Computed values

With GGA-PBEsol, we obtain for a 2D sheet of FeS a D(E) averaged from about 0.2 eV below to about 0.2 eV above E_F of 0.500 states/eV per atom.
With SCAN, we obtain for HfVSi₄ (Amm2, No. 38) ([100], [010] shear strain component = +6.75%) a D(E) averaged from about 0.2 eV below to about 0.2 eV above E_F of 0.499 states/eV per atom.
Calculations on Mn (Im3̄m, No. 229) with GGA-PBEsol yield a D(E) averaged from about 0.2 eV below to about 0.2 eV above E_F of 2.018 states/eV per atom, a mean Fermi velocity ⟨v_F⟩ of 2.897 10⁵ m/s, a spin polarization around the Fermi energy of 36.24 %, a modulus of rigidity (Hill average) of 53.11 GPa, a polycrystalline Young's modulus (Hill) of 149.0 GPa and a c11 of 263.3 GPa. In experiments on Mn (I-43m), the shear modulus is 79.43 GPa. In experiments on Mn (α, complex cubic, I-43m), the Young's modulus is 200 GPa.
With GGA-PBE, we obtain for CdZn (P-6m2) a D(E) averaged from about 0.2 eV below to about 0.2 eV above E_F of 0.263 states/eV per atom and a mean Fermi velocity ⟨v_F⟩ of 12.67 10⁵ m/s.
Calculations on ordered ScGa₀.₅Al₀.₅ (Cmmm, No. 65) with DFT-LDA yield a D(E) averaged from about 0.2 eV below to about 0.2 eV above E_F of 0.576 states/eV per atom and a mean Fermi velocity ⟨v_F⟩ of 3.096 10⁵ m/s.
Calculations on IrPtO₄ (P3̄m1, No. 164) with DFT-LDA yield a D(E) averaged from about 0.2 eV below to about 0.2 eV above E_F of 0.441 states/eV per atom.
With DFT-LDA, we obtain for Ru3NiGeSi3 (Pm) a D(E) averaged from about 0.2 eV below to about 0.2 eV above E_F of 0.387 states/eV per atom.
Calculations on Ru₃Ir₂Co (P3̄m1, No. 164) (uniaxial strain ∥ [0001]: +0.75%) with GGA-PBEsol yield a D(E) averaged from about 0.2 eV below to about 0.2 eV above E_F of 1.058 states/eV per atom, a spin polarization around the Fermi energy of -7.74 %, a highest spin magnetic moment among all atomic sites of 1.312 Bohr magnetons, an E_strain of 1.283 meV atom⁻¹ and a uniaxial stress (tension positive) of 4.392 GPa.
With GGA-PBEsol, we obtain for YZrTaV (Pmm2, No. 25) (cell parameters taken from ScZrTaV) a D(E) averaged from about 0.2 eV below to about 0.2 eV above E_F of 1.050 states/eV per atom and a mean Fermi velocity ⟨v_F⟩ of 3.269 10⁵ m/s.
Calculations on L12 Ni₃Fe with GGA-PBEsol yield a D(E) averaged from about 0.2 eV below to about 0.2 eV above E_F of 0.757 states/eV per atom, a mean Fermi velocity ⟨v_F⟩ of 2.875 10⁵ m/s, a spin polarization around the Fermi energy of -58.88 %, a modulus of rigidity (Hill average) of 107.2 GPa, a polycrystalline Young's modulus (Hill) of 277.2 GPa and a c11 of 313.9 GPa. When it is measured, the C11 is 246 GPa (298 K).
With r²SCAN, we obtain for ordered NiP₀.₅As₀.₅ (P6̄m2, No. 187) a D(E) averaged from about 0.2 eV below to about 0.2 eV above E_F of 0.415 states/eV per atom.
Calculations on TiTaGe₄ (F222, No. 22) (+1% biaxial strain parallel to (100)) with GGA-PBE yield a D(E) averaged from about 0.2 eV below to about 0.2 eV above E_F of 0.358 states/eV per atom, an E_strain of 2.824 meV atom⁻¹ and an average in-plane normal stress (+ tensile, − compressive) of 2.870 GPa.
With PW91, we obtain for Pt₂PdNiSi₄ (Pm, No. 6) a D(E) averaged from about 0.2 eV below to about 0.2 eV above E_F of 0.298 states/eV per atom.
Calculations on PdNi₃Ge₂Si₂ (Pm, No. 6) with GGA-PBEsol yield a D(E) averaged from about 0.2 eV below to about 0.2 eV above E_F of 0.305 states/eV per atom.
Calculations on SnPbSi₂Ge₄ (Fmm2, No. 42) (-3% biaxial strain parallel to (001)) with DFT-LDA yield a D(E) averaged from about 0.2 eV below to about 0.2 eV above E_F of 0.038 states/eV per atom, an E_strain of 17.30 meV atom⁻¹ and an average in-plane normal stress (+ tensile, − compressive) of -3.935 GPa.
Calculations on fcc Cu with GGA-PBEsol yield a D(E) averaged from about 0.2 eV below to about 0.2 eV above E_F of 0.296 states/eV per atom, a mean Fermi velocity ⟨v_F⟩ of 10.99 10⁵ m/s and a T_m of 1407 K. As measured, it has a melting point of 1356 K (secondary reference point).
With GGA-PBE, we obtain for a 2D sheet of GeBiGaTe₄ (cell parameters taken from GeBiSbTe₄) a D(E) averaged from about 0.2 eV below to about 0.2 eV above E_F of 0.300 states/eV per atom.
Calculations on Co2PtNiSi4 (Pm) with vdW-DF-C09 yield a D(E) averaged from about 0.2 eV below to about 0.2 eV above E_F of 0.315 states/eV per atom.
With GGA-PBE, we obtain for Co3PdSi4 (R3) (+1.5% uniaxial strain along [0001], other dimensions held) a D(E) averaged from about 0.2 eV below to about 0.2 eV above E_F of 0.445 states/eV per atom, an E_strain of 2.537 meV atom⁻¹ and a uniaxial stress (tension positive) of 4.618 GPa.
With PBE+D3(BJ), we obtain for AuZn₃ (Pm3̄m, No. 221) a D(E) averaged from about 0.2 eV below to about 0.2 eV above E_F of 0.242 states/eV per atom and a mean Fermi velocity ⟨v_F⟩ of 13.34 10⁵ m/s.
With GGA-PBEsol, we obtain for Au₂CuSn (P6̄m2, No. 187) a D(E) averaged from about 0.2 eV below to about 0.2 eV above E_F of 0.347 states/eV per atom and a mean Fermi velocity ⟨v_F⟩ of 9.429 10⁵ m/s.
With r²SCAN, we obtain for TiGe2 (Immm) a D(E) averaged from about 0.2 eV below to about 0.2 eV above E_F of 0.518 states/eV per atom, a mean Fermi velocity ⟨v_F⟩ of 6.068 10⁵ m/s and a structural energy difference relative to the Fddd form of 169.0 meV atom⁻¹.
Calculations on Ni (Fm3̄m, No. 225) with DFT-LDA yield a D(E) averaged from about 0.2 eV below to about 0.2 eV above E_F of 1.692 states/eV per atom, a mean Fermi velocity ⟨v_F⟩ of 2.802 10⁵ m/s, a spin polarization around the Fermi energy of -78.49 % and a highest spin magnetic moment among all atomic sites of 0.626 Bohr magnetons. As measured, it has an ordered moment of 0.6 μB (fcc, for Ni, 0 K, neutron diffraction).
Calculations on CoPt₂Cu₂ (R3m, No. 160) with GGA-PBEsol yield a D(E) averaged from about 0.2 eV below to about 0.2 eV above E_F of 0.773 states/eV per atom, a spin polarization around the Fermi energy of -53.40 % and a highest spin magnetic moment among all atomic sites of 1.787 Bohr magnetons.
With GGA-PBEsol, we obtain for CaHgAs (P6₃/mmc, No. 194) a D(E) averaged from about 0.2 eV below to about 0.2 eV above E_F of 0.401 states/eV per atom.
With GGA-PBEsol, we obtain for MoN (P6₃/mmc, No. 194) a D(E) averaged from about 0.2 eV below to about 0.2 eV above E_F of 0.383 states/eV per atom.
With GGA-PBEsol, we obtain for Ni₃ISn₂N (R3m, No. 160) a D(E) averaged from about 0.2 eV below to about 0.2 eV above E_F of 0.465 states/eV per atom.
With GGA-PBE, we obtain for Pd₃Bi₂Te₂ (R3̄m, No. 166) a D(E) averaged from about 0.2 eV below to about 0.2 eV above E_F of 0.404 states/eV per atom.
Calculations on rock-salt LaS (Fm-3m) (at 1.5 GPa) with PBE+SOC yield a D(E) averaged from about 0.2 eV below to about 0.2 eV above E_F of 0.538 states/eV per atom and a mean Fermi velocity ⟨v_F⟩ of 7.319 10⁵ m/s.
With GGA-PBE, we obtain for ZrAgSi₂ (P4/nmm, No. 129) a D(E) averaged from about 0.2 eV below to about 0.2 eV above E_F of 0.407 states/eV per atom.
With GGA-PBEsol, we obtain for RuMo (P6̄m2, No. 187) a D(E) averaged from about 0.2 eV below to about 0.2 eV above E_F of 0.897 states/eV per atom, a mean Fermi velocity ⟨v_F⟩ of 5.090 10⁵ m/s, a free-carrier plasma energy averaged over all directions of 7.306 eV, a Drude ħω_p (ab-plane component) of 7.632 eV, a c-axis unscreened plasma energy of 6.606 eV and an orientation-averaged ρλ product of 5.863 10⁻¹⁶ Ω m².
Calculations on NbMoN₂ (P6̄m2, No. 187) (under 5 GPa pressure) with rSCAN yield a D(E) averaged from about 0.2 eV below to about 0.2 eV above E_F of 0.379 states/eV per atom.